Calculated properties

| Formula | Space group | System | Theory | Remark | Result | experiment |
|---|---|---|---|---|---|---|
| ScNiZn4 | P-6m2, No. 187 | - | DFT-LDA | - | volume 13.9 Å³/atom | - |
| α-SnS | - | +2% biaxial strain in the (100) plane | SCAN+rVV10 | - | calculated smallest direct gap 1.534 eV | unstrained SnS (orthorhombic, Pnma): smallest direct gap 1.3 eV |
| MgIr2Sn2 | P-3m1 | - | r²SCAN | without LO-TO splitting | highest zone-center phonon 298 cm-1 | - |
| CsNa2As | Fm-3m, No. 225 | - | PET-OMAD-S (machine-learned potential) | - | shear modulus (Hill average) 6.44 GPa; Young's modulus (Hill average) 17.47 GPa; elastic constant C11 40.39 GPa; elastic constant C12 10.33 GPa; elastic constant C44 3.34 GPa; Poisson's ratio (Hill average) 0.357 | - |
| Cs3NaMoWO8 | P3m1, No. 156 | +1% biaxial strain in the (0001) plane | HSE | - | calculated band gap 6.21 eV | - |
| Au2ZnSiTe4 | I-42m | - | BLYP+D3(BJ)-ATM | without LO-TO splitting | highest zone-center phonon 320 cm-1 | - |
| CuSiO3 | Pmma, No. 51 | +1% biaxial strain in the (001) plane | r2SCAN+D3(BJ) | not the ground state; doubtful | lowest optical phonon at the zone centre (negative if imaginary) 43.74 cm⁻¹ | - |
| Y4In3GaSe2 | Pm | +1.6% uniaxial strain along [010] | PET-OMat-S (machine-learned potential) | - | volume 25.6 Å³/atom | - |
| MnNiPdSe6 | P312, No. 149 | - | HISS | not the ground state | magnetic moment 0.34 μB/atom | - |
| CaLa2GeN | P4/mmm | - | HSE | - | formation energy -0.96 eV/atom | - |
| Sr2ZrFeO6 | Fm-3m, No. 225 | - | GGA-PBEsol | doubtful | volume 12.0 Å³/atom | - |
| FrBaF3 | R3c, No. 161 | - | r²SCAN | - | lowest optical phonon at the zone centre (negative if imaginary) 28.61 cm⁻¹ | - |
| ScZn3GaO6 | R3m | - | GGA-PBEsol | - | volume 11.4 Å³/atom | - |
| InGa2Al3P6 | P-4m2, No. 115 | - | LAK | - | electron effective mass 0.54 m_e | - |
| PbHfO3 | C2/m, No. 12 | - | vdW-DF3-opt1 | - | volume 15.1 Å³/atom | PbHfO3 (Pbam): volume 14.10 Å³/atom (100 K, diffraction) |
| WMoN | P2/m, No. 10 | - | PBEsol+DMFT | - | largest lasting moment of a d shell in the paramagnet 0.093 μB; largest instantaneous moment of a d shell 1.725 μB; mass enhancement of the quasiparticles 1.072 | - |